monoclinic In$_{3}$AlSb$_{2}$As$_{2}$ (space group C2, no. 5), biaxially strained by +0.8% in the (100) plane by MACE-MPA-0+D3(BJ) (machine-learned potential) => volume 30 Å³/atom
cubic MnCoS (space group F-43m, no. 216), P = 3 GPa by DFT (PBEsol) => volume 13 Å³/atom
hexagonal MoMn$_{6}$Co (space group P-6m2, no. 187) by DFT (PBEsol) => volume 11 Å³/atom
Cu3Au-type Ni$_{3}$Pt by MACE-MPA-0 (machine-learned potential) => volume 12 Å³/atom
orthorhombic Ag$_{3}$CuCo$_{2}$Sn$_{2}$ (space group Amm2, no. 38) by DFT (PBEsol) => volume 16 Å³/atom
monoclinic TaNb$_{4}$C$_{5}$ (space group C2/m, no. 12) by DFT (PBEsol) => volume 11 Å³/atom
Cd2SeTe (space group P-6m2) by DFT (PBE) => volume 27 Å³/atom
hexagonal MoSn$_{2}$ (space group P6$_{2}$22, no. 180) by DFT (PBEsol) => volume 19 Å³/atom
cubic PbRuO$_{3}$ (space group Pm-3m, no. 221) by DFT (PBEsol) => volume 12 Å³/atom
KSbN2O8 (space group R-3) by PET-OMat-S (machine-learned potential) => volume 12 Å³/atom
trigonal SnMoS$_{4}$ (space group P3m1, no. 156) by rev-vdW-DF2 => volume 20 Å³/atom
SiC (space group P3m1) by DFT (PBE) => volume 10 Å³/atom [observed: SiC (51-layer polytype, R3m): volume = 10.34 Å³/atom (diffraction)]
orthorhombic InSn (space group Cmme, no. 67), P = 1 GPa by rev-vdW-DF2 => volume 28 Å³/atom
tetragonal TlAsSi$_{2}$N$_{4}$ (space group I-4, no. 82), P = 4 GPa by PET-OMat-S (machine-learned potential) => volume 13 Å³/atom
Fe3Co2Ni (space group P2/m), -1% biaxial strain in the (100) plane by DFT (PBE) => volume 11 Å³/atom
trigonal RuMo$_{2}$ (space group P-3m1, no. 164) by MACE-MPA-0 (machine-learned potential) => volume 15 Å³/atom